Nb<sub>2</sub>MgS<sub>6</sub> in No. 12 by DFT-r2SCAN => calculated smallest direct gap 1.609 eV
SnSr<sub>4</sub>Te<sub>5</sub> in No. 139, uniaxially strained by +1.5% along [001] by DFT-r2SCAN => calculated smallest direct gap 1.048 eV
Cs2AgBiBr6 in Fm-3m, at 2 GPa by DFT-r2SCAN => calculated smallest direct gap 2.686 eV [measured: Cs2AgBiBr6 (Fm-3m): smallest direct gap 2.5 eV (film, optical absorption)]
CdSrAsI in No. 166, ε<sub>biax</sub> = -1% in the (0001) plane by HSE06+D3(BJ) => calculated smallest direct gap 1.713 eV, energy relative to the unstrained cell 1.581 meV/atom, mean in-plane stress, positive in tension -0.832 GPa
ordered Mg<sub>0.5</sub>Zn<sub>0.5</sub>O in No. 141 by MGGAC => calculated smallest direct gap 4.178 eV [measured: Mg0.5Zn0.5O (alloy, P63mc): band gap 4.5 eV (film)]
MgRb<sub>2</sub>SiSe<sub>4</sub> in No. 121 by TASK => calculated smallest direct gap 4.411 eV
Mg4HgTe5 in R3m by PBEsol0+SOC => calculated smallest direct gap 1.865 eV
Mg<sub>5</sub>CaSb<sub>4</sub> in No. 164 by DFT-HSE06 => calculated smallest direct gap 1.866 eV
HfK<sub>2</sub>Cl<sub>2</sub>I<sub>4</sub> in No. 12 by DFT-r2SCAN => calculated smallest direct gap 2.524 eV
HfSn4S6Se4 in P3m1 by DSH => calculated smallest direct gap 1.957 eV
N in No. 15, under 8 GPa by HSE06+D3(BJ) => calculated smallest direct gap 8.875 eV [measured: N2 (Pa-3): optical gap 8.5 eV (film, 6 K, VUV absorption)]
TlPtZrLi in No. 216 by WC => calculated smallest direct gap 1.588 eV
cubic ZrCaF<sub>6</sub>, ε<sub>biax</sub> = +1.6% in the (001) plane by DD-RSH-CAM => calculated smallest direct gap 14.32 eV
ordered SrSe<sub>0.8</sub>Te<sub>0.2</sub> in No. 71, uniaxially strained by +3.6% along [001], zero transverse strain by DFT-HSE06 => calculated smallest direct gap 2.906 eV
2H-CuYO<sub>2</sub>, (0001) in-plane biaxial strain of +1%, no out-of-plane cell relaxation by GW (G0W0 from r²SCAN) => calculated smallest direct gap 3.746 eV
Sn2GeSi in P-4m2, -1.5% biaxial strain in the (001) plane by DFT-HSE06 => calculated smallest direct gap 0.708 eV
B2NP in P3m1, at 16 GPa by revM11 => calculated smallest direct gap 6.746 eV
AlInPAs in No. 156, +4.5% shear, axes [1-100] and [0001] by DFT-PBEsol => calculated smallest direct gap 0.826 eV
AlB<sub>2</sub>N<sub>3</sub> in No. 186, ε<sub>biax</sub> = -1.5% in the (0001) plane by DD-RSH-CAM => calculated smallest direct gap 7.284 eV
Rb4TeSeS4 in Cm by DFT-HSE06 => calculated smallest direct gap 2.045 eV
B1 KF by DD-RSH-CAM => calculated smallest direct gap 12.50 eV [measured: band gap 10.8 eV (rock salt, mostly low-temperature values)]
stannite HgCu<sub>2</sub>SiTe<sub>4</sub>, uniaxially strained by +1.6% along [100] by DFT-HSE06 => calculated smallest direct gap 0.771 eV
Rb2S in Fm-3m, on the lattice of K2S by DFT-HSE06 => calculated smallest direct gap 3.814 eV
Al<sub>2</sub>RuTi in No. 216, (001) in-plane biaxial strain of +2.4%, no out-of-plane cell relaxation by DFT-HSE06 => calculated smallest direct gap 0.763 eV
delafossite CuAlO2 in R-3m, +1.6% uniaxial strain along [11-20] by DD-RSH-CAM => calculated smallest direct gap 5.312 eV
Li3Sb in Fm-3m, +3% biaxial strain in the (001) plane, other dimensions held by DFT-r2SCAN => calculated smallest direct gap 2.761 eV [measured: Li3Sb (Fm-3m): smallest direct gap 3.1 eV (film, optical)]
CuHg2AlSe4 in I-4 by TASK => calculated smallest direct gap 0.572 eV
CdI2-type GeI2 in P-3m1, +1.5% biaxial strain in the (0001) plane, other dimensions held by mBJ => calculated smallest direct gap 2.483 eV [measured: unstrained GeI2 (P-3m1): band gap 2.59 eV (optical measurement)]
InScSe<sub>2</sub> in No. 166 by M06-2X => calculated smallest direct gap 3.454 eV
Ba3P2O2Se6 in P-3m1, -1.5% biaxial strain in the (0001) plane by v2-sregTM => calculated smallest direct gap 1.208 eV
Ga<sub>2</sub>InScN<sub>4</sub> in No. 8 by PBE0 => calculated smallest direct gap 3.473 eV
Rb2CaCd2Te4 in C2/m, on the lattice of Cs2CaCd2Te4 by DFT-HSE06 => calculated smallest direct gap 2.179 eV